BaSr3Zr4O12 (P-42m), +0.5% biaxial strain in the (001) plane
functional: r2SCAN meta-GGA
volume: 14.3 Å³/atom

YCo₂Mg₃ (P6/mmm, #191)
functional: DFT (PBEsol)
volume: 18.0 Å³/atom

Co₂Al₃ (P-3m1, #164)
functional: DFT (PBEsol)
volume: 13.4 Å³/atom

NiAs-type TiSb
functional: r2SCAN+SOC
volume: 22.0 Å³/atom
experiment: volume = 22.91 Å³/atom (diffraction)

TiMoGe (Pnma, #62), uniaxial strain ε = +2% along [010]
functional: PET-OMat-S (machine-learned potential)
volume: 16.1 Å³/atom

Mg₅Zr₄ (I4/mmm, #139), (110) in-plane biaxial strain of -2%
functional: HSE06 hybrid DFT
volume: 22.3 Å³/atom

Mo₂Co₅Ir (Amm2, #38)
functional: SevenNet-l3i5 (machine-learned potential)
volume: 12.3 Å³/atom

K₃SbO₄ (Imm2, #44)
functional: HSE06 hybrid DFT
volume: 23.7 Å³/atom

KHgN₃O₆ (R3, #146)
functional: HSE06 hybrid DFT
volume: 15.0 Å³/atom

Y₃LuSc₂O₉ (P3m1, #156)
functional: HSE06 hybrid DFT
volume: 12.5 Å³/atom

YAlCl6 (C2), +1% biaxial strain in the (001) plane
functional: rev-vdW-DF2
volume: 26.1 Å³/atom

Hf₂Pt₂GaBi (Pmm2, #25)
functional: r2SCAN meta-GGA
volume: 20.9 Å³/atom

AgIn₈ (I4/mmm, #139), pressure: 6 GPa
functional: PET-OMAD-S (machine-learned potential)
volume: 21.9 Å³/atom

Co₄RhAl₅ (P4/mmm, #123)
functional: DFT (PBEsol)
volume: 11.6 Å³/atom

FeCo₂Ir₂ZnGa₂ (Imma, #74)
functional: DFT (PBEsol)
volume: 12.4 Å³/atom

Cd2ZnS2Te (P3m1), +1.5% uniaxial strain along [1-100]
functional: DFT (PBEsol)
volume: 25.9 Å³/atom

delafossite RhPdO₂
functional: r2SCAN meta-GGA
volume: 12.1 Å³/atom

RbCrTeO₆ (P312, #149)
functional: PET-OMat-S (machine-learned potential)
volume: 16.5 Å³/atom

Ag₂HgSnS₄ (Ama2, #40)
functional: SevenNet-l3i5 (machine-learned potential)
volume: 25.6 Å³/atom

CTe2 (Pbcn), at 2 GPa
functional: HSE06+D3(BJ)
remark: doubtful: it relaxed to a cell whose proportions differ from the given one's by over 8%
volume: 26.2 Å³/atom

Y₄V₃GaO₁₂ (P-1, #2)
functional: r2SCAN meta-GGA
volume: 11.2 Å³/atom

Bi₂WO₆ (C2/m, #12), uniaxial strain ε = -3% along [010]
functional: DFT (PBEsol)
volume: 13.7 Å³/atom
experiment: unstrained Bi2WO6 (C2/m): volume = 14.40 Å³/atom (diffraction)

perovskite ErNiO₃ (Pnma, #62)
functional: PBE+U
volume: 10.8 Å³/atom
experiment: ErNiO3 (P21/c): volume = 10.52 Å³/atom (diffraction)

TlNa₂AgO₂ (I4/mmm, #139)
functional: MACE-MPA-0 (machine-learned potential)
volume: 17.8 Å³/atom